Simulation summary

| Formula | Symmetry | System | Theory | Remark | Result | experimental value |
|---|---|---|---|---|---|---|
| Zn2MoO4(TeO3) | P21 | - | LDA | - | energy of formation -1.79 eV per atom | - |
| tetragonal Tl₂CdSnSe₄ | #121 | - | B3LYP | - | lattice constant a 8.494 Å; lattice constant c 7.111 Å | a = 8.048, c = 6.857 Å (X-ray diffraction) |
| tetragonal BiCuOSe | #129 | - | vdW-DF3-opt2 | - | lattice constant a 3.929 Å; lattice constant c 8.998 Å | a = 3.921, c = 8.913 Å (ZrCuSiAs-type tetragonal, powder, XRD refinement) |
| cubic MgO | #225 | - | MS2 | - | bulk modulus 167 GPa | bulk modulus 160.3 GPa (periclase) |
| trigonal PtSe₂ | #164 | - | HSE06, corrected for spin-orbit coupling | it relaxed far from the starting structure | energy of formation -0.48 eV per atom | - |
| cubic ZrO₂ | - | - | LAK | - | lattice constant a 5.133 Å | a = 5.27 Å (cubic fluorite, high-temperature phase) |
| Ce2O3 | P-3m1 | - | LAK | in its own antiferromagnetic order | net moment 0.00 μB per atom | - |
| orthorhombic Dy₄GaSbS₉ | #41 | r2SCAN-optimized structure | HLE17 | 4f levels left out | calculated least direct gap 2.63 eV | band gap 2.58 eV (orthorhombic) |
| rock-salt CaTe | - | after r2SCAN+rVV10 structural relaxation | G0W0 from r²SCAN, plus r²SCAN's shift by spin-orbit coupling | - | calculated band gap 2.91 eV | optical gap 4.1 eV |
| rhombohedral Zn₂In₂S₅ | #160 | - | AM05 | - | lattice constant a 3.866 Å; lattice constant c 45.582 Å | a = 3.85, c = 46.27 Å (IIIa, 300 K) |
| 1T-TiTe₂ | #164 | - | LAK | - | volume 30.7 Å³ per atom | volume 26.76 Å³/atom (diffraction) |
| CsCl-type CsBr | #221 | - | revTPSS | without LO-TO splitting | top optical phonon 64 cm⁻¹ | highest zone-centre phonon 76.39 cm⁻¹ (measured phonon dispersion) |